Computed values

Calculations on phenacite-type Li2MoO4 with HSEsol yield an ε∞ of 2.72. With HSE06+D3, we obtain for Ba3NiO9Ta2 [P-3m1] an ε∞ of 4.36. In experiments on As2CdSi (I-42d), the electronic permittivity is 11.6 (in the basal plane). With HSE06+D3, we obtain for chalcopyrite As2CdSi [I-42d] an ε∞ of 10.4. With RPBE, we obtain for corundum-type Mg4Nb2O9 an ε∞ of 4.01. With r2SCAN0, we obtain for α-GeSe [Pnma] an ε∞ of 9.66. Calculations on euclase (AlBeHO5Si) with r2SCAN+D3 yield an ε∞ of 2.74. With r2SCAN, we obtain for Bi2Mo3O12 [P21/c] an ε∞ of 5.06. With revPBE, we obtain for rhombohedral AlNdO3 an ε∞ of 4.54. Experiment gives CuI (F-43m) an electronic permittivity of 4.84. With revPBE+D3, we obtain for γ-CuI [F-43m] an ε∞ of 6.37. Calculations on La2MgTiO6 [P21/c] with r2SCAN yield an ε∞ of 4.78. With r2SCAN+D3, we obtain for BaHo2O5Zn [Pnma] an ε∞ of 4.22. When SeZn (F-43m) is measured, the electronic permittivity is 5.9. With r2SCAN0, we obtain for zinc-blende SeZn [F-43m] an ε∞ of 5.70. With LDA, we obtain for B3Ca4O10Pr [Cm] an ε∞ of 3.32. When CdCr2Se4 (Fd-3m) is measured, the electronic permittivity is 9 (spinel, 79 K). With PBE+U, we obtain for spinel CdCr2Se4 an ε∞ of 11.9. Measurements on MnWO4 (P2/c) find an electronic permittivity of 5.59 (monoclinic wolframite-type, single crystal, along a, 10 K, polarized infrared reflectivity). With HSEsol, we obtain for MnWO4 [P2/c] an ε∞ of 4.83. With PBE0, we obtain for OPb [P4/nmm] an ε∞ of 4.89. Calculations on BaGd2O5Zn [Pnma] with revPBE+D3 yield an ε∞ of 4.81. Calculations on Bi2MoO6 [P21/c] (r2SCAN+rVV10 optimized structure) with r2SCAN yield an ε∞ of 5.22. When GaP (F-43m) is measured, the electronic permittivity is 9.1 (300 K). Calculations on zinc-blende GaP [F-43m] (on the r2SCAN+D4 structure) with r2SCAN yield an ε∞ of 9.30. Calculations on Bi2Mo2O9 [P21/c] (r2SCAN+rVV10 optimized structure) with r2SCAN yield an ε∞ of 5.08. With BLYP, we obtain for α-BiO4Ta an ε∞ of 5.57. With r2SCAN, we obtain for tarapacaite (CrK2O4) (r2SCAN-D4 optimized structure) an ε∞ of 2.72. Experiment gives F2Mn (P42/mnm) an electronic permittivity of 2.25 (rutile, single crystal, along c, infrared reflectivity). Calculations on rutile-type F2Mn with PBE+U yield an ε∞ of 2.41. With PBE+D3, we obtain for LaPO4 [P21/c] an ε∞ of 3.57. With r2SCAN+D3, we obtain for monoclinic La2O7Ti2 an ε∞ of 5.20. In the lab, Al5O12Y3 (Ia-3d) shows an electronic permittivity of 3.5 (garnet). Calculations on YAG (Al5O12Y3) [Ia-3d] with PBE+D3 yield an ε∞ of 3.63. Calculations on Ba3MgO9Sb2 [P63/mmc] with r2SCAN0 yield an ε∞ of 3.41. As measured, BrTl (Pm-3m) has an electronic permittivity of 5.4 (from n squared). Calculations on CsCl-type BrTl with PBE yield an ε∞ of 5.70. As measured, O5SiY2 (C2/c) has an electronic permittivity of 3.12 (middle principal value, infrared generalized ellipsometry). Calculations on X2-O5SiY2 with BLYP yield an ε∞ of 3.40. As measured, ClK (Fm-3m) has an electronic permittivity of 2.2 (298 K). Calculations on sylvite (ClK) (r2SCAN-D4 optimized structure) with r2SCAN yield an ε∞ of 2.26. With PBEsol+U, we obtain for BaEu2O5Zn [Pnma] (remark: on the crystal relaxed again in that, with a U of 8.8 eV on Eu) an ε∞ of 4.81. In experiments on PbTe (Fm-3m), the electronic permittivity is 33 (300 K). Calculations on rock-salt PbTe with r2SCAN+D3 yield an ε∞ of 23.4.